Simulation summary

Within PBEsol, Heusler Ni2NbGa (space group Fm-3m) is found to have a V/N of 12.9 Å³ per atom.
Cu1 Ga3 Hf3 (space group Cmcm) was studied in r2SCAN, where its V/N equals 17.4 Å³ per atom.
Within HSEsol, Ge8 Sb15 Te1 Zn8 (space group C2) is found to have a V/N of 27.9 Å³ per atom.
Ni2 Sb1 Te2 (space group P6₃/mmc) was studied in r²SCAN+rVV10, where its V/N equals 20.9 Å³ per atom. In experiments on it, the volume is 20.63 Å³/atom (diffraction).
Bi15 O24 Sc1 (space group P1) was studied in r²SCANh, where its V/N equals 17.9 Å³ per atom.
Gd1 Hg2 (space group P6/mmm) was studied in r2SCAN, where its V/N equals 24.1 Å³ per atom.
β-indium(II) selenide was studied in r²SCAN+rVV10, where its V/N equals 29.6 Å³ per atom.
Mg4Cd8Zn4Te15S (space group P1) was studied in HSEsol, where its V/N equals 31.4 Å³ per atom.
Within r²SCAN+rVV10, As1 Pr1 Te1 (space group Pnma) is found to have a V/N of 27.6 Å³ per atom. Experiment gives it a volume of 26.90 Å³/atom (153 K, diffraction).
Within optB86b-vdW, tetradymite-type Sb₂Te₂Se is found to have a V/N of 30.9 Å³ per atom. In the lab, it shows a volume of 30.32 Å³/atom (302 K, diffraction).
Within r2SCAN, Al3 Co2 (space group I4/mmm) is found to have a V/N of 12.2 Å³ per atom.
Within r²SCAN+rVV10, V3Te2 (space group I4/mmm) is found to have a V/N of 19.8 Å³ per atom.